DFT results

Formula, Symmetry, System, Method, Remark, Result, measured
Co₂MnSb, Fm-3m, on the lattice of Co2MnGa, HSE, -, calculated VBM–CBM gap 0.00 eV, -
TaMoCN, Pmn2₁, -, HSE, -, DOS near EF (about ±0.2 eV) 0.263 states/eV per atom, -
LaCu₂Al₃, P6/mmm, -, MACE-MPA-0 (machine-learned potential), -, K0 86 GPa, -
RuRhSn4, I422, -, r²SCAN+D3(BJ), doubtful, "DOS near EF (about ±0.4 eV) 0.425 states/eV per atom; E_mix (ref. RuSn₂ and RhSn₂, both I4/mcm) -8.488 meV per atom", -
ScTi₂Zn₆, P6/mmm, on the lattice of ScZr2Zn6, HSE, -, DOS near EF (about ±0.2 eV) 0.515 states/eV per atom, -
Al₄As₃Bi, Amm2, -, PET-OMAD-S (machine-learned potential), without LO-TO splitting, highest phonon wavenumber at q = 0 (without LO–TO splitting) 353 1/cm, -
WReSSe₃, Pmn2₁, -, DFT-LDA, doubtful: it includes the strain energy of another functional's geometry, E_form -0.48 eV/atom, -
ZrIr₂Zn, P4/mmm, "+1.5% biaxial strain in the (110) plane, other dimensions held", HSE, without LO-TO splitting, highest phonon wavenumber at q = 0 (without LO–TO splitting) 210 1/cm, -
CaAl₂Te₄, Cccm, -, GGA-PBEsol, -, Debye temperature from elastic constants 199.5 K, -
Sc₆Co₂Ni₃Pt, I4mm, -, GGA-PBEsol, -, K0 127 GPa, -
Sr₂MgBN₃, P4/mmm, -, MACE-MPA-0 (machine-learned potential), -, lowest Γ-point phonon frequency excluding acoustic modes (imaginary reported as negative) -219.1 1/cm, -
Au₂O₃, Fdd2, -, r²SCAN, -, E_form -0.14 eV/atom, formation enthalpy = -13 kJ/mol
MgSe, Cm, -, HSE, -, calculated VBM–CBM gap 3.61 eV, "MgSe (zincblende, F-43m): band gap = 4.0 eV"
MgAl₂S₄, R-3m, -, M05, -, calculated smallest valence-to-conduction band gap at the same k-point 4.328 eV, "MgAl2S4 (Pnma): band gap = 4.14 eV (single crystal, 300 K, optical energy gap)"
HfMnGa, I4mm, -, r²SCAN, -, K0 159 GPa, -
Cs₂MoOBr₅, I4mm, -3% biaxial strain in the (001) plane, HSE, -, total magnetic moment per atom 0.11 μB per atom, -
Ti₂PdSi₂, Immm, -, MS1, -, E_form -0.71 eV/atom, -
Al5P2As3, I-4m2, -, DFT-LDA, -, E_form -0.52 eV/atom, -
Pb₄SnS₄Se, R-3m, -1% biaxial strain in the (0001) plane, vdW-DF-cx, -, mean atomic volume 25.7 Å3/atom, -
CaSn₃Te₄, Pm-3m, -, HSE, -, calculated VBM–CBM gap 0.18 eV, -
CdHgZn2S4, I-4, -, r²SCAN+D3(BJ), -, mean atomic volume 22.0 Å3/atom, -
PbGeTe4, I422, +0.5% biaxial strain in the (001) plane, GGA-PBEsol, -, mean atomic volume 29.8 Å3/atom, -
Hf₃WCN₃, Amm2, -, MACE-MPA-0 (machine-learned potential), -, Hill shear modulus 129.0 GPa; modulus of elasticity (Hill average) 335.1 GPa; Poisson's ratio from the Hill-averaged bulk and shear moduli 0.299; longitudinal wave velocity of the polycrystalline aggregate 5.661 km/s; polycrystalline shear wave velocity 3.029 km/s; Debye temperature from elastic constants 447.3 K, -
Ca₂MnO₃, P-3m1, -, r²SCAN, doubtful, hole effective mass (harmonic mean over directions) 1.552 mₑ, -
AcAg₂BS₄, I222, -2.4% uniaxial strain along [100], GGA-PBEsol, -, lowest Γ-point phonon frequency excluding acoustic modes (imaginary reported as negative) 35.63 1/cm, -
Ni4TeS3, Pm, +0.75% uniaxial strain along [100], rVV10, without LO-TO splitting, highest phonon wavenumber at q = 0 (without LO–TO splitting) 334 1/cm, -
LuAlO3, P21/m, -, GGA-PBEsol, -, calculated VBM–CBM gap 4.04 eV, -
In₆NP₂As₃, P3m1, -2% biaxial strain in the (0001) plane, LC-ωPBE, -, mean atomic volume 23.2 Å3/atom, -
RuPSe, P2₁/c, at 3 GPa, r²SCAN, -, mean atomic volume 16.1 Å3/atom, -
MgHfRuRh, F-43m, -, r²SCAN, -, DOS near EF (about ±0.2 eV) 0.529 states/eV per atom; ⟨vF⟩ 5.927 10⁵ m/s; direction-averaged ωp 5.813 eV; ρ × λ (directional average) 9.231 10⁻¹⁶ Ω m², -
Cu₃TaSe₃Te, R3m, -, TM, -, hole effective mass (harmonic mean over directions) 0.506 mₑ, -
Ca₂LaNbO₆, C2/m, -, r²SCAN+D3(BJ)-ATM, -, average electron effective mass 0.93 mₑ, -